{"formula": "Sm4Co3Ga16", "sg": "P4/mmm", "xc": "r2SCAN", "volumetric mass density [g cm⁻³]": 7.78, "decomposition energy ΔE_d (compound minus competing phases) [meV atom⁻¹]": -4, "density of states at the Fermi energy [per eV per atom]": 0.17}
{"formula": "ullmannite-type IrSSb", "case": "(1 0 0) face", "xc": "r2SCAN", "ionisation energy [eV]": 5.1}
{"formula": "BaAg2S2", "sg": "P-3m1", "xc": "r²SCAN+rVV10", "V/N [Å3/atom]": 24, "experimental value": "volume 23.97 Å³/atom (diffraction)"}
{"formula": "ordered Mg₀.₅Zn₀.₅S", "sg": "Pna2₁", "xc": "r2SCAN", "V/N [Å3/atom]": 21}
{"formula": "Sc3ZnN", "sg": "Imma", "case": "(010) surface", "xc": "r2SCAN", "surface energy [J/m^2]": 1.6}
{"formula": "MgTi2O4", "sg": "Fd-3m", "xc": "PBEsol", "bulk modulus [GPa]": 183}
{"formula": "MnNi2", "sg": "P4/mmm", "xc": "r2SCAN", "max. atomic moment [μB]": 3.57, "magnetization [T]": 0.99, "absolute value of the spin polarization at E_F [%]": 25, "energetic preference for ferromagnetism over the lowest-lying alternative ordering [meV per magnetic atom]": -60}
{"formula": "VB2O4", "sg": "C2/c", "case": "start: r²SCAN", "xc": "DFT (r²SCAN)", "r²SCAN bandgap before the G₀W₀ correction [eV]": 2.94}